DFT results

At the r²SCANh level, cubic Ni₂MnGa (space group Fm-3m, no. 225) shows an average volume per atom of 12.3 Å3/atom. At the r2SCAN meta-GGA level, GaMo4S8 (space group F-43m) shows an average volume per atom of 18.0 Å3/atom. In experiments on GaMo4S8 (F-43m), the volume is 17.77 Å³/atom (diffraction). At the r2SCAN meta-GGA level, monoclinic Na₂ZnGe₂S₆ (space group Cc, no. 9) shows an average volume per atom of 23.3 Å3/atom. As measured, it has a volume of 22.68 Å³/atom (293 K, diffraction). At the vdW-DF3-opt2 level, spinel CoCr₂O₄ shows an average volume per atom of 10.1 Å3/atom. Measurements on CoCr2O4 (Fd-3m) find a volume of 10.34 Å³/atom (diffraction). According to revPBE, tetragonal NdAlGe (space group I4₁md, no. 109) has an average volume per atom of 22.9 Å3/atom. According to revTPSS, monazite-type PbCrO₄ has an average volume per atom of 14.8 Å3/atom. In experiments on it, the volume is 14.62 Å³/atom (diffraction). According to HSE06 hybrid DFT, tetragonal CuB₂O₄ (space group I-42d, no. 122) has an average volume per atom of 8.8 Å3/atom. In experiments on it, the volume is 8.82 Å³/atom (diffraction). According to optB86b-vdW, Ba2In2Se5 (space group Pbca) has an average volume per atom of 30.6 Å3/atom. When it is measured, the volume is 30.57 Å³/atom (diffraction). According to revTPSS, Cs-I has an average volume per atom of 120.1 Å3/atom. Experiment gives Cs (Im-3m) a volume of 110.45 Å³/atom (5 K, diffraction). According to r2SCAN meta-GGA, 1T-PtS₂ has an average volume per atom of 20.4 Å3/atom. In experiments on it, the volume is 18.26 Å³/atom (diffraction). According to revPBE, tetragonal BaWO₄ has an average volume per atom of 18.1 Å3/atom. According to MACE-MPA-0 (a learned potential that was trained on PBE), at its own relaxed structure and not DFT's, sigma-Ta2Al (space group P42/mnm) has an average volume per atom of 17.2 Å3/atom. At the PET-OMATPES (a learned potential that was trained on r²SCAN), at its own relaxed structure and not DFT's level, rocksalt AgF shows an average volume per atom of 14.8 Å3/atom. As measured, it has a volume of 14.89 Å³/atom (diffraction). According to revPBE+D3, Heusler Pd₂HfGa has an average volume per atom of 15.8 Å3/atom. According to HSE06+D3, red bronze KMo3O9 (space group C2/m) has an average volume per atom of 13.3 Å3/atom. When it is measured, the volume is 13.59 Å³/atom (diffraction). At the HSE06 hybrid DFT level, cubic ScCo₂ (space group Fd-3m, no. 227) shows an average volume per atom of 15.0 Å3/atom. Measurements on it find a volume of 13.63 Å³/atom (diffraction). According to BLYP, monoclinic K₆Yb₃P₅S₂₀ (space group C2/c, no. 15) has an average volume per atom of 31.9 Å3/atom. According to PBE0, rhombohedral Sb₂Te₃ has an average volume per atom of 34.1 Å3/atom. Experimentally, it has a volume of 31.97 Å³/atom (302 K, diffraction). At the SCAN level, L21 Ru₂MnGa shows an average volume per atom of 13.0 Å3/atom. At the DFT (PBE) level, delta-AlO(OH) (space group Pmn2₁, no. 31) shows an average volume per atom of 7.3 Å3/atom. When it is measured, the volume is 7.05 Å³/atom (diffraction). According to revPBE, orthorhombic Cs₂CdSn₃Se₈ (space group P2₁2₁2₁, no. 19) (remark: it relaxed far from the starting structure) has an average volume per atom of 43.3 Å3/atom. Experiment gives it a volume of 33.44 Å³/atom (293 K, diffraction). At the r²SCANh level, CuSiO₃·H₂O dioptase shows an average volume per atom of 9.9 Å3/atom. Measurements on CuSiO3·H2O (R-3) find a volume of 9.99 Å³/atom (diffraction). At the optB88-vdW level, orthorhombic Sr(OH)₂ (space group Pnma, no. 62) shows an average volume per atom of 11.7 Å3/atom. According to LAK, vulcanite CuTe has an average volume per atom of 25.5 Å3/atom. As measured, it has a volume of 21.37 Å³/atom (diffraction). At the r2SCAN meta-GGA level, rutile (TiO₂) shows an average volume per atom of 10.4 Å3/atom. Experiment gives it a volume of 10.38 Å³/atom (diffraction). At the RPBE level, A15 V3Sn (space group Pm-3n) shows an average volume per atom of 15.6 Å3/atom. In the lab, it shows a volume of 15.39 Å³/atom (diffraction). At the r²SCAN+D4 level, tetragonal GdAg₂ (space group I4/mmm, no. 139) shows an average volume per atom of 21.5 Å3/atom. Measurements on it find a volume of 21.84 Å³/atom (diffraction). According to vdW-DF2, orthorhombic SrB₄O₇ (space group Pmn2₁, no. 31) has an average volume per atom of 8.9 Å3/atom. Experiment gives SrB4O7 (Pmn21) a volume of 8.37 Å³/atom (diffraction). At the HSE06+D3 level, cubic SrB₆ (space group Pm-3m, no. 221) shows an average volume per atom of 10.2 Å3/atom. According to r²SCAN-L, rhombohedral B₆P (space group R-3m, no. 166) has an average volume per atom of 8.7 Å3/atom. According to HSE06 hybrid DFT, trigonal Cs₃Sb₂Br₉ (space group P-3m1, no. 164) has an average volume per atom of 40.1 Å3/atom. When Cs3Sb2Br9 (P-3m1) is measured, the volume is 37.80 Å³/atom (diffraction). According to BEEF-vdW, tetragonal RbSn₂Br₅ (space group I4/mcm, no. 140) has an average volume per atom of 36.6 Å3/atom.